First-principles data

crystal  space group  case  theory  remark  result  measured
AgCuIn<sub>4</sub>  Fmmm, no. 69  -  r2SCAN meta-GGA  -  cell length a 9.522 Å; lattice parameter b 9.528 Å; unit-cell parameter c 11.20 Å  -
Ba<sub>2</sub>V<sub>2</sub>O<sub>7</sub>  P-1, no. 2  Mo<sub>V</sub> (5-fold site), 1 out of 8  HSE06 hybrid DFT  -  cell length a 7.139 Å; lattice parameter b 7.448 Å; unit-cell parameter c 7.642 Å; average bond length at the dopant site (5 nearest neighbors) 1.908 Å; change in average atomic volume 1.075 %  -
2H-AlCuO$_2$  P6$_3$/mmc  substitutional B on the Cu site, site fraction 1/8  r2SCAN meta-GGA  -  cell length a 2.852 Å; unit-cell parameter c 11.35 Å; average bond length at the dopant site (2 nearest neighbors) 1.706 Å; change in average atomic volume 0.932 %  -
V<sub>2</sub>CS<sub>2</sub>  R-3m, no. 166  As<sub>S</sub>, 1 out of 14  r2SCAN+D3(BJ)  -  cell length a 3.045 Å; unit-cell parameter c 25.30 Å; average bond length at the dopant site (3 nearest neighbors) 2.537 Å; change in average atomic volume 0.476 %  -
Ti<sub>6</sub>O  C2/m, no. 12  Bi<sub>Ti</sub>, 1 out of 24  r2SCAN meta-GGA  -  cell length a 5.050 Å; lattice parameter b 9.052 Å; unit-cell parameter c 4.761 Å; average distance from the dopant site to its nearest neighbor 2.633 Å; change in average atomic volume 2.045 %  -
TiMo5Al2  R-3m  Ga substituting for Al, 1 in 8  r2SCAN meta-GGA  -  cell length a 4.432 Å; unit-cell parameter c 21.69 Å; average bond length at the dopant site (14 nearest neighbors) 2.896 Å; change in average atomic volume -0.075 %  -
RhPt<sub>2</sub>  I4/mmm, no. 139  Ni<sub>Rh</sub>, 1 out of 9  DFT (PBEsol)  -  cell length a 2.730 Å; unit-cell parameter c 11.62 Å; average bond length at the dopant site (12 nearest neighbors) 2.693 Å; change in average atomic volume -0.621 %  -
Cs<sub>2</sub>Li<sub>2</sub>HfSe<sub>4</sub>  C222, no. 21  Sr<sub>Cs</sub>, 1 out of 8  r2SCAN meta-GGA  -  cell length a 6.308 Å; lattice parameter b 14.24 Å; unit-cell parameter c 6.346 Å; average bond length at the dopant site (16 nearest neighbors) 3.955 Å; change in average atomic volume -1.505 %  -
Ca<sub>2</sub>Pd<sub>6</sub>Si  R-3m, no. 166  Pb<sub>Si</sub>, 1 out of 4  r2SCAN meta-GGA  -  cell length a 5.790 Å; unit-cell parameter c 16.81 Å; average bond length at the dopant site (6 nearest neighbors) 2.604 Å; change in average atomic volume 3.436 %  -
Li<sub>5</sub>Tl<sub>2</sub>  R-3m, no. 166  -  r2SCAN meta-GGA  -  cell length a 4.678 Å; unit-cell parameter c 20.28 Å  a = 4.716, c = 20.399 Å (diffraction)
HfSn<sub>3</sub>S<sub>7</sub>Te  P3m1, no. 156  Sc<sub>Hf</sub>, 1 out of 4  r2SCAN+D3(BJ)  -  cell length a 3.699 Å; unit-cell parameter c 23.97 Å; average bond length at the dopant site (6 nearest neighbors) 2.581 Å; change in average atomic volume -1.212 %  -
Rh3Al  P4/mbm  -  r2SCAN meta-GGA  -  cell length a 5.185 Å; unit-cell parameter c 4.068 Å  -
3C-GaP  -  Ru<sub>Ga</sub>, 1 out of 27  r2SCAN meta-GGA  -  cell length a 5.445 Å; average bond length at the dopant site (4 nearest neighbors) 2.275 Å; change in average atomic volume -0.372 %  -
orthorhombic LaInO<sub>3</sub>  Pnma, no. 62  -  HSE06 hybrid DFT  -  cell length a 5.940 Å; lattice parameter b 8.242 Å; unit-cell parameter c 5.716 Å  a = 5.92, b = 8.2, c = 5.71 Å (polycrystal, 95% dense, powder X-ray diffraction, on the paper's own axes)
ZrCo<sub>6</sub>Ge<sub>6</sub>  Immm, no. 71  Si<sub>Ge</sub> (site 3 of 3), 1 out of 12  r2SCAN meta-GGA  -  cell length a 5.023 Å; lattice parameter b 7.650 Å; unit-cell parameter c 8.666 Å; average bond length at the dopant site (6 nearest neighbors) 2.368 Å; change in average atomic volume -0.761 %  -
Cd<sub>2</sub>Hg<sub>2</sub>Se<sub>3</sub>Te  P3m1, no. 156  -  r2SCAN meta-GGA  -  cell length a 4.429 Å; unit-cell parameter c 14.48 Å  -
In<sub>5</sub>GaP<sub>2</sub>Sb<sub>4</sub>  Cm, no. 8  -  r2SCAN meta-GGA  -  cell length a 23.06 Å; lattice parameter b 4.430 Å; unit-cell parameter c 7.686 Å  -
CoCuAl  F-43m, no. 216  Pt<sub>Cu</sub>, 1 out of 8  DFT (PBEsol)  doubtful  cell length a 5.511 Å; average bond length at the dopant site (8 nearest neighbors) 2.474 Å; change in average atomic volume 2.604 %  -
Ba<sub>2</sub>NiTe<sub>4</sub>O<sub>10</sub>Cl<sub>2</sub>  P-1, no. 2  -  HSE06 hybrid DFT  -  cell length a 5.564 Å; lattice parameter b 7.809 Å; unit-cell parameter c 8.989 Å  -
ZrIr<sub>5</sub>P  P4/mmm, no. 123  Na<sub>Zr</sub>, 1 out of 4  r2SCAN meta-GGA  -  cell length a 3.946 Å; unit-cell parameter c 6.709 Å; average bond length at the dopant site (12 nearest neighbors) 2.785 Å; change in average atomic volume -0.647 %  -
ordered Hf<sub>2</sub>Ge<sub>0.5</sub>Si<sub>0.5</sub>  I422, no. 97  -  r2SCAN meta-GGA  -  cell length a 6.567 Å; unit-cell parameter c 5.226 Å; density ρ 12.01 g cm⁻³; avg. NN distance r<sub>NN</sub> 2.740 Å; minimum atomic pair distance r<sub>min</sub> 2.613 Å  -
ordered Ge<sub>0.75</sub>Si<sub>0.25</sub>  P3m1, no. 156  P<sub>Si</sub> (site 1 of 4), 1 out of 12  r2SCAN meta-GGA  -  cell length a 3.963 Å; unit-cell parameter c 25.87 Å; average bond length at the dopant site (4 nearest neighbors) 2.397 Å; change in average atomic volume -0.242 %  -
CrAl<sub>2</sub>  Cmcm, no. 63  -  r2SCAN meta-GGA  -  cell length a 3.120 Å; lattice parameter b 13.06 Å; unit-cell parameter c 4.159 Å  -
TiTaIr<sub>2</sub>  P4/mmm, no. 123  -  r2SCAN meta-GGA  -  cell length a 2.915 Å; unit-cell parameter c 7.214 Å; density ρ 16.62 g cm⁻³; avg. NN distance r<sub>NN</sub> 2.686 Å; minimum atomic pair distance r<sub>min</sub> 2.631 Å  -